Calculated properties

[PET-OMat-S (machine-learned potential)] Ni2Co3Fe5 [P4/mmm]: incompressibility = 161 GPa
[DFT-PBEsol] gamma-Si3N4 [Fd-3m]: incompressibility = 309 GPa; vs observed: bulk modulus = 308 GPa (cubic spinel (gamma), powder, quoted from earlier experiment)
[DFT-PBE] galena (PbS), initial space group Pmmn: incompressibility = 51 GPa; vs observed: bulk modulus = 62 GPa (298 K, adiabatic)
[SevenNet-0 (machine-learned potential)] ZnCd4O5 [R-3m]: incompressibility = 142 GPa
[PET-OMAD-S (machine-learned potential)] In2AlAs3 [P-3m1]: incompressibility = 69 GPa
[PBEsol+D3(BJ)+SOC] CuAu-I-type Ga2AsSb: incompressibility = 64 GPa
[PET-MAD-S 1.6 (machine-learned potential)] Pb2KPCl2 [P-6m2]: incompressibility = 33 GPa
[DFT-PBEsol] AgCd [Pm-3m]: incompressibility = 100 GPa
[MACE-MPA-0+D3(BJ) (machine-learned potential)] ZnCd2MgO4 [P3m1]: incompressibility = 102 GPa
[Stillinger-Weber (force field)] hexagonal ZnSe: incompressibility = 63 GPa; vs observed: ZnSe (zincblende, F-43m): bulk modulus = 62 GPa (ultrasonic)
[PET-OMat-S (machine-learned potential)] K2ReBr6 [Fm-3m], on the lattice of K2ReCl6: incompressibility = 32 GPa
[PET-OMat-S+D3(BJ) (machine-learned potential)] Al2SeS [R3m]: incompressibility = 32 GPa